Calculated properties

HfZrSb in C2/c, No. 15 by DFT (r2SCAN) (remark: doubtful: differences from other cells or methods may come from unequal k-meshes, smearings or other settings) -> highest zone-centre vibration of the computed cell 252.0 cm⁻¹
BaMgS2O8 in R-3, No. 148, (10-10) biaxial strain, ε∥ = +2.4%, ε⊥ = 0 by r2SCAN+D3(BJ)-ATM -> calculated smallest direct gap 6.786 eV
BCl3 in P63/m, No. 176, pressurized to 3 GPa by r2SCAN+D3(BJ) (remark: without LO-TO splitting) -> highest zone-center phonon 938 cm-1
Zr3Co4Ge4 in Immm, No. 71 by r2SCAN+rVV10 -> formation energy -0.61 eV/atom
RhCu2Al2 in Cm by hybrid DFT (HSE06) -> density of states within about 0.2 eV of the Fermi level 0.244 states/eV per atom
SrHfP2 in R-3m, No. 166 by DFT (PBEsol) -> resistivity at 300 K 32.0 μΩ cm
CsKPdCl4 in Pmmm by LAK (remark: doubtful: it includes the strain energy of another functional's geometry) -> formation energy -1.73 eV/atom
RbLi2CuS2 in I4/mmm by DFT (PBEsol) -> mean electronic relative permittivity 4.191, long-wavelength refractive index (mean over directions) 2.047, birefringence (extraordinary less ordinary index) 0.235
Si3GeTe4I4 in P1, No. 1, biaxial ε∥ = -1.5%, (010) plane by rVV10 -> lowest optical phonon at the zone centre (negative if imaginary) 31.76 cm⁻¹
Ga2SSe2 in Imm2, No. 44 by DFT-LDA -> calculated band gap 1.22 eV
AgAlSe2 in P-4m2, +1.5% biaxial strain in the (001) plane by PET-OMAD-S (machine-learned potential) -> energy relative to the unstrained cell 1.838 meV/atom, mean in-plane stress, positive in tension 0.833 GPa
CaCu2Se2 in P-3m1, No. 164 by OFR2 -> calculated band gap 0.93 eV
In4Se3 in R-3m, No. 166 by DFT (r2SCAN) -> calculated band gap 0.00 eV [measured: In4Se3 (Pnnm): band gap 0.62 eV (optical measurement)]
BaZn2SiSn in I4mm, No. 107 by DFT (PBEsol) -> density of states within about 0.2 eV of the Fermi level 0.233 states/eV per atom, Drude plasma energy (mean over directions) 3.737 eV, Drude plasma energy (in the basal plane) 4.066 eV, Drude plasma energy (along c) 2.974 eV, resistivity times mean free path, ρλ (mean over directions) 27.00 10⁻¹⁶ Ω m², resistivity times mean free path, ρλ (in the basal plane) 23.69 10⁻¹⁶ Ω m²
B3 BeS, biaxial ε∥ = +2%, (111) plane by MACE-MPA-0 (machine-learned potential) -> energy relative to the unstrained cell 7.980 meV/atom, mean in-plane stress, positive in tension 4.208 GPa
MnCo2Al in Fm-3m by DFT (r2SCAN) -> magnetic moment 1.04 μB/atom [measured: saturation moment per atom 1 μB]
Ge3La2S6 in R3m by rVV10 -> formation energy -1.10 eV/atom
SrGeF6 in R-3 by PET-MAD-S 1.6 (machine-learned potential) -> volume 15.0 Å³/atom
K2TeO4 in I4/mmm by SCAN+rVV10 -> formation energy -1.65 eV/atom
CuAgB2Se4 in P-1, No. 2 by DFT (PBEsol) -> formation energy -0.07 eV/atom
Mg2BeS3 in Cc, No. 9, applied [010]–[001] shear of +4.5% by PET-OMat-S+D3(BJ) (machine-learned potential) -> energy relative to the unstrained cell 4.245 meV/atom, shear stress 1.578 GPa
Y2AgC in R-3m, No. 166 by DFT (PBEsol) (remark: without LO-TO splitting) -> highest zone-center phonon 424 cm-1
Sr2ZnCd3Ge2Si2 in C2, No. 5 by hybrid DFT (HSE06) -> formation energy -0.27 eV/atom
K2MnCl4Br2 in I4/mmm, +2.4% biaxial strain in the (001) plane, other dimensions held by MACE-MPA-0 (machine-learned potential) -> energy relative to the unstrained cell 2.788 meV/atom, mean in-plane stress, positive in tension 0.609 GPa